Simulation summary

At the r2SCAN shifted to the HSE06 gap level, La2SeF4 [R-3m, rhombohedral] shows a real part of the refractive index at 589 nm with the electric field perpendicular to c of 2.05 and a refractive index at 589 nm for light polarized along c of 2.06.
According to r2SCAN shifted to the HSE06 gap, antiperovskite Mg3PN has an α_dir(589 nm) of 0.00 per μm and an ideal solar cell efficiency for a 0.5 μm thick absorber with direct absorption only of 12.0 %.
At the r2SCAN level, the Sc-Zr-Zn compound Sc2ZrZn3 [P-3m1, trigonal] shows an average Sc Bader charge of 1.44 e, an average Zr Bader charge of 1.07 e and an average Zn Bader charge of -1.32 e.
At the r2SCAN level, calcium lanthanum silicide (Ca3LaSi8) [P-4m2, tetragonal] shows a nearest-neighbour Si–Si distance of 2.29 Å, a Ca–Si nearest-neighbor distance of 3.06 Å and a La–Si nearest-neighbor distance of 3.11 Å.
According to r2SCAN, Y8NTe4S3 [R-3m, rhombohedral] has a free-carrier plasma energy without interband screening of 2.38 eV, a minimum unscreened plasma energy over polarizations of 1.19 eV, a lowest bulk plasmon energy of 16.59 eV, an opaque-surface solar absorptance α_sol of 54 %, a daylight transmittance of a 10 nm film of 46 % and a spectral width of the hyperbolic regime of 0.00 eV.
At the r2SCAN level, Mg4Ag2In3 [P-1] shows a 4d orbital population per Ag atom (occupied states) of 9.8, a silver 4d band centre (filled states only, Fermi level at zero) of -5.26 eV, a 5s orbital population per In atom (occupied states) of 1.5, an indium 5s band centre (filled states only, Fermi level at zero) of -5.62 eV, a 5p orbital population per In atom (occupied states) of 3.0 and an indium 5p band centre (filled states only, Fermi level at zero) of -3.05 eV.
At the r2SCAN level, gallium fluoride [Fd-3m, cubic] shows a 4s orbital population per Ga atom (occupied states) of 0.4, a gallium 4s band centre (filled states only, valence band top at zero) of -5.12 eV, a 4p orbital population per Ga atom (occupied states) of 0.6, a gallium 4p band centre (filled states only, valence band top at zero) of -2.84 eV, a 2p orbital population per F atom (occupied states) of 5.6 and a fluorine 2p band centre (filled states only, valence band top at zero) of -1.34 eV.
At the r2SCAN+rVV10 level, sodium holmium plutonium telluride (Na2HoPuTe4) [P2/m, monoclinic] shows an electron mass parallel to the b-axis of 5.1 m0, an electron effective mass at 7° from the a axis of 13 m0 and a me* at 7° from the ab-plane normal of 19 m0.
According to r2SCAN, Gd2CaK7B15O30 [R32, rhombohedral] has a gadolinium site moment of 6.85 μB.
According to HSE06, Mg2MnCr3S8 [R-3m] has a calculated energy band gap of 0.00 eV.
At the r2SCAN level, Zr3Ni2RhAl3 [P-62m] shows a magnitude of CQ(Ni) of 23.1 MHz, a highest NQR transition frequency for Ni of 11.6 MHz, a principal component of the electric field gradient at the rhodium site of 6.08 ×10²¹ V/m², a quadrupole asymmetry parameter for rhodium of 0.00, a principal component of the electric field gradient at the aluminum site of -0.18 ×10²¹ V/m² and a quadrupole asymmetry parameter for aluminum of 0.97.
At the r2SCAN+rVV10 level, rubidium sodium gallium iodide (RbNa2GaI4) [P2/m, monoclinic] shows an E(VB) − E(VB−1) of 0.68 eV.
At the r2SCAN shifted to the HSE06 gap level, Pb2ZrTiO6 [Pm] shows a n∞ of 2.35, an electronic contribution to the dielectric constant of 5.54, an optical constant n at 589 nm of 2.44, a birefringence Δn at long wavelengths of 0.049, a Δn at 589 nm of 0.059 and a constringence of 22. In experiments on PbZr0.5Ti0.5O3 (alloy, P4mm), the refractive index is 2.54 (film, ellipsometry at 633 nm). In experiments on PbZr0.5Ti0.5O3 (perovskite, P4mm), the electronic permittivity is 5.64 (film, spectroscopic ellipsometry).
At the r2SCAN shifted to the HSE06 gap level, Ag3Ca2AsO6 [C2/m, monoclinic] shows a n∞ of 2.13, an electronic contribution to the dielectric constant of 4.54, an optical constant n at 589 nm of 2.23, a birefringence Δn at long wavelengths of 0.038, a Δn at 589 nm of 0.071 and an E_onset (direct absorption, α = 1/μm) of 3.06 eV.
According to r2SCAN, the Pt-Cu-Au compound PtCu2Au [P4/mmm, tetragonal] has an average Pt Bader charge of -0.46 e, an average Cu Bader charge of 0.39 e and an average Au Bader charge of -0.31 e.
At the r2SCAN level, the Fe-Ni-Zn compound Fe2Ni9Zn [P4/mmm, tetragonal] shows a CIELAB lightness of 87, a CIELAB red-green coordinate a* of -1, a CIELAB b* of 3 and a CIE 1976 a,b chroma of 4.
According to r2SCAN, NbAuGa2 [P4/mmm] has a density of states at the Fermi level with spin-orbit coupling of 0.28 per eV per atom.
According to r2SCAN, Ge5Si11 [Cm, monoclinic] has a hole effective mass along the b axis of 0.19 m0, an effective hole mass along a direction tilted 13° from the normal to the a–b plane of 0.31 m0 and an effective hole mass along a direction 13° from the a axis of 0.52 m0.
According to r2SCAN, La3Ni4Sb4 [Immm] has a CIELAB lightness of 71, a CIELAB red-green coordinate a* of 0.00, a CIELAB b* of 3 and a CIE 1976 a,b chroma of 3.
According to r2SCAN, Ca2Zn2In3 [Cmcm] has a real dielectric function ε1(633 nm) of 0.00 and an ε″(633 nm) of 23.
According to r2SCAN+SOC, manganese niobium molybdenum oxide (MnNbMoO6) [P42nm, tetragonal] has an E_MAE of 0.039 meV per magnetic atom.
According to r2SCAN, EuYCuSeS2 [Cmcm] has a ΔHf of -1.87 eV per atom.
According to r2SCAN+rVV10, tungsten diselenide [P-6m2, hexagonal] has a calculated direct gap Eg,dir with spin-orbit coupling included of 1.36 eV. When WSe2 (P63/mmc) is measured, the smallest direct gap is 1.69 eV (0 K, reflectance of the A exciton).
At the r2SCAN level, the Ba-Cu-Ga compound Ba3Cu6Ga5 [Immm, orthorhombic] shows a DOS(EF) of 0.56 per eV per atom.